* Sc2InS (space group R-3m): r2SCAN ρ_ph(300 K) in the ab plane 25.25 μΩ-cm, ρ_ph(300 K) along c 38.48 μΩ-cm, e-ph coupling constant 0.314, electron mean free path at 300 K 6.368 nm
* Ge3Si6C (space group No. 8), -1.5% axial strain in the [001] direction: BLYP theoretical bandgap energy 0.2 eV
* LiCu3O2 (space group No. 3): PBEsol (remark: doubtful) static dielectric constant ε_0 17
* AuSe2 (space group No. 194): HSE06 theoretical bandgap energy 0.0 eV
* ordered In2S0.5Se0.5 (space group No. 12), +1% (001) biaxial strain: PET-OMAD-S (machine-learned potential) mean atomic volume 26 Å^3/atom
* Mg2PAt (space group No. 122): r2SCAN electron band mass 0.17 m₀
* ZnTeO4 (space group P2/c), +3.6% biaxial strain in the (010) plane: r2SCAN+D3(BJ)-ATM+SOC E_strained − E_unstrained 23.97 meV per atom, half-trace of the in-plane stress tensor (compression negative) 9.300 GPa
* CdI2-type GeI2 (space group No. 164): OFR2 theoretical minimum direct band gap 2.048 eV [expt.: band gap 2.59 eV (optical measurement)]